compound  symmetry  method  volume [Å³/atom]  experimental value
Be2Sn2P3Bi  P1  DFT-HSE06  22  -
AgGaS2  P3m1  optB86b-vdW  19  AgGaS2 (I-42d): volume 21.15 Å³/atom (diffraction)
Lu6AsS4  Cmcm  DFT-PBEsol  20  -
Ta3Ru4Al  R-3m  MACE-MPA-0 (machine-learned potential)  15  -
Mo2PtPd6  C2/m  PET-OMat-S (machine-learned potential)  15  -
La3ScCo4Ge2Si2  I4mm  DFT-r2SCAN  20  -
Sr4Pt2Cd6AlGa7  I-42m  DFT-PBEsol  22  -
AgSnBi  I4mm  PET-OMAD-S (machine-learned potential)  24  -